First-principles data

AlTaO4 (Pbcn), +0.8% biaxial strain in the (010) plane by PBEsol -> strain energy 1.786 meV atom⁻¹, mean in-plane normal stress in the tension-positive convention 3.508 GPa
tetragonal Al1 As3 Ga2 (I-4m2) by PET-MAD-S 1.6 (machine-learned potential) -> K0 65 GPa
B2 NiSi (Pm-3m) by PBE -> volume per atom 11.4 A^3/atom; vs experiment: NiSi (Pnma): volume = 12.09 Å³/atom (diffraction)
cubic Ni1 Pd1 Rh4 S8 (F-43m), +1.2% biaxial strain in the (001) plane by PBEsol -> density of states N(E) averaged over approximately EF ± 0.4 eV 0.621 states/eV per atom
tetragonal Br1 Cl1 Li6 O2 (P4/mmm), +1% biaxial strain in the (001) plane by TPSS (remark: doubtful) -> average electron effective mass 0.43 m₀
rhombohedral Ge1 O6 Sn1 Zn2 (R3), +1.5% biaxial strain in the (10-10) plane, other dimensions held by AM05 -> computed minimum direct band gap 1.199 eV
tetragonal O4 Ta1 V1 (P-421m), no spin by PBE -> density of states N(E) averaged over approximately EF ± 0.4 eV 0.747 states/eV per atom
trigonal Hf2 Se6 Zr1 (P-3m1), +1.6% biaxial strain in the (0001) plane by HSE06@PBE -> computed minimum direct band gap 1.927 eV
monoclinic Ge1 Os1 V1 (Cm) by PBE -> formation energy -0.12 eV/atom
delta′-NbN, +1.6% uniaxial strain along [0001] by PET-MAD-S 1.6 (machine-learned potential) (remark: without LO-TO splitting) -> highest Γ-point phonon frequency 625 cm^-1
tetragonal Al3 Cu1 Ir1 Ni1 (P4mm) by PET-OMat-S (machine-learned potential) -> formation energy -0.61 eV/atom
huntite-type YFe3B4O12 (R32) by r²SCAN -> largest on-site spin moment 4.200 Bohr magnetons